Calculated properties

PBE predicts that ordered Mg$_{0.5}$Zn$_{0.5}$O [P3m1, No. 156] (biaxially strained by -1% in the (10-10) plane) (remark: without LO-TO splitting) has a highest Γ-point phonon frequency of 522 cm-1. MACE-MPA-0 (machine-learned potential) gives Li$_{2}$ScSbS$_{4}$ [C2/m, No. 12] (remark: without LO-TO splitting) a highest Γ-point phonon frequency of 302 cm-1. SevenNet-0+D3(BJ) (machine-learned potential) gives SnPbHf2O6 [Amm2] (remark: without LO-TO splitting) a highest Γ-point phonon frequency of 704 cm-1. When Si0.75Ge0.25 (diamond-type random alloy, Fd-3m) is measured, the highest zone-centre phonon is 502 cm⁻¹ (film, 300 K, Raman scattering). PET-OMAD-S (machine-learned potential) predicts that GeSi3 [P-4m2] (remark: without LO-TO splitting) has a highest Γ-point phonon frequency of 482 cm-1. SevenNet-0 (machine-learned potential) predicts that ScInAl$_{2}$O$_{6}$ [R3, No. 146] (remark: without LO-TO splitting) has a highest Γ-point phonon frequency of 665 cm-1. PET-OMat-S (machine-learned potential) gives BaFe2TiO6 [R3] (remark: without LO-TO splitting) a highest Γ-point phonon frequency of 657 cm-1. EAM (force field) predicts that CoCu [R-3m, No. 166] (remark: without LO-TO splitting) has a highest Γ-point phonon frequency of 300 cm-1. PET-MAD-S 1.6 (machine-learned potential) predicts that LiIn$_{3}$ [Pm-3m, No. 221] (remark: without LO-TO splitting) has a highest Γ-point phonon frequency of 241 cm-1. PET-MAD-S 1.6 (machine-learned potential) gives ScZn$_{2}$Te$_{3}$Cl [P-6m2, No. 187] (remark: without LO-TO splitting) a highest Γ-point phonon frequency of 351 cm-1. PET-OMat-S (machine-learned potential) predicts that TaMo [Cmmm] (+2.25% biaxial strain in the (100) plane, other dimensions held) (remark: without LO-TO splitting) has a highest Γ-point phonon frequency of 181 cm-1. PET-MAD-S 1.6 (machine-learned potential) predicts that ordered InTe$_{0.5}$S$_{0.5}$ [R-3m, No. 166] (remark: without LO-TO splitting) has a highest Γ-point phonon frequency of 134 cm-1. SevenNet-l3i5 (machine-learned potential) gives ordered PdNi$_{3}$Ge$_{0.5}$Si$_{1.5}$ [Pm, No. 6] (remark: without LO-TO splitting) a highest Γ-point phonon frequency of 378 cm-1. PBE+D3(BJ) gives ordered In$_{0.5}$Ga$_{0.5}$S [P-6m2, No. 187] (remark: without LO-TO splitting) a highest Γ-point phonon frequency of 333 cm-1. When MgSiN2 (wurtzite-derived orthorhombic, Pna21) at ambient pressure is measured, the highest zone-centre phonon is 1026 cm⁻¹ (powder, Raman). PBE predicts that chalcopyrite magnesium silicon nitride (pressure: 5 GPa) (remark: without LO-TO splitting) has a highest Γ-point phonon frequency of 874 cm-1. Measurements on unstrained PbTiO3 (tetragonal perovskite, P4mm) find a highest zone-centre phonon of 626.8 cm⁻¹ (ceramic, 300 K, unpolarised Raman). PBEsol gives tetragonal PbTiO3 [P4mm] (+1% biaxial strain in the (110) plane) (remark: without LO-TO splitting) a highest Γ-point phonon frequency of 666 cm-1. As measured, unstrained NbOI2 (C2) has a highest zone-centre phonon of 612 cm⁻¹ (Raman). MACE-MPA-0+D3(BJ) (machine-learned potential) predicts that niobium oxide diiodide (NbOI$_{2}$) [C2, No. 5] (-2% [001] uniaxial strain) (remark: without LO-TO splitting) has a highest Γ-point phonon frequency of 475 cm-1. SevenNet-l3i5 (machine-learned potential) gives NbSi$_{2}$O$_{6}$ [C222, No. 21] (remark: without LO-TO splitting) a highest Γ-point phonon frequency of 1098 cm-1. LDA predicts that SiCl$_{3}$ [C2/m, No. 12] (sheared by +4.5% between the [010] and [100] axes) (remark: without LO-TO splitting) has a highest Γ-point phonon frequency of 619 cm-1. GFN1-xTB (tight binding) gives ordered Si$_{0.5}$Sn$_{0.5}$ [R-3m, No. 166] (remark: without LO-TO splitting) a highest Γ-point phonon frequency of 476 cm-1. PET-MAD-S 1.6 (machine-learned potential) predicts that MgCdSe2 [R3m] (on the lattice of MgZnSe2) (remark: without LO-TO splitting) has a highest Γ-point phonon frequency of 336 cm-1. PBEsol gives Li$_{2}$NiIn [F-43m, No. 216] (remark: without LO-TO splitting) a highest Γ-point phonon frequency of 414 cm-1. PBE gives PbHgSeTe [Pmm2, No. 25] (remark: without LO-TO splitting) a highest Γ-point phonon frequency of 127 cm-1. PET-MAD-S 1.6+D3(BJ) (machine-learned potential) predicts that ScInN2 [Cm] (remark: without LO-TO splitting) has a highest Γ-point phonon frequency of 637 cm-1. LDA predicts that BaCdPF [P4/nmm, No. 129] (remark: without LO-TO splitting) has a highest Γ-point phonon frequency of 300 cm-1. BLYP predicts that Zr$_{3}$Te$_{2}$S [R32, No. 155] (biaxially strained by -0.8% in the (0001) plane) (remark: without LO-TO splitting) has a highest Γ-point phonon frequency of 231 cm-1. PET-OMat-S (machine-learned potential) gives ordered PbTe$_{0.5}$S$_{0.5}$ [R-3m, No. 166] (biaxially strained by +3% in the (0001) plane) (remark: without LO-TO splitting) a highest Γ-point phonon frequency of 149 cm-1. SevenNet-0 (machine-learned potential) gives MgSc$_{2}$N$_{2}$F$_{2}$ [F-43m, No. 216] (remark: without LO-TO splitting) a highest Γ-point phonon frequency of 730 cm-1. PBEsol predicts that lanthanum lutetium oxide (LaLuO$_{3}$) [P3m1, No. 156] (biaxially strained by +1.6% in the (0001) plane) (remark: without LO-TO splitting) has a highest Γ-point phonon frequency of 530 cm-1. MACE-MPA-0 (machine-learned potential) predicts that ordered GeZr$_{0.5}$Ti$_{0.5}$O$_{3}$ [Amm2, No. 38] (remark: without LO-TO splitting) has a highest Γ-point phonon frequency of 654 cm-1. MACE-MPA-0 (machine-learned potential) predicts that yttrium orthoaluminate (YAlO$_{3}$) [R32, No. 155] (remark: without LO-TO splitting) has a highest Γ-point phonon frequency of 676 cm-1. PBE+D3(BJ)-ATM gives SnZrO$_{3}$ [R3m, No. 160] (biaxially strained by +0.5% in the (0001) plane) (remark: without LO-TO splitting) a highest Γ-point phonon frequency of 562 cm-1. MACE-MPA-0 (machine-learned potential) predicts that LiPdSn$_{2}$ [Fm-3m, No. 225] (keeping the LiPdGa$_{2}$ lattice) (remark: without LO-TO splitting) has a highest Γ-point phonon frequency of 431 cm-1.